Within HSE06@PBE, Cd2ZnSe3 [No. 156] (+1.5% (11-20) biaxial strain, out-of-plane dimension fixed) is found to have a calculated Eg^dir of 1.385 eV. Experiment gives unstrained Cd2ZnSe3 (alloy, P63mc) a band gap of 1.99 eV (295 K, photoluminescence).